RbIO2F2 (Pca21): calculated and measured properties

Formation energy
- calculated, DFT-PBEsol: -1.565 eV/atom
- calculated, DFT-r2SCAN: -1.59 eV/atom
- calculated, DFT-HSE06: -1.449 eV/atom
- calculated, r2SCAN+rVV10: -1.596 eV/atom
- calculated, SevenNet-0 (machine-learned potential): -1.533 eV/atom
- measured: -875.3 kJ/mol, or -1.512 eV/atom (formation enthalpy, 298 K, solution calorimetry)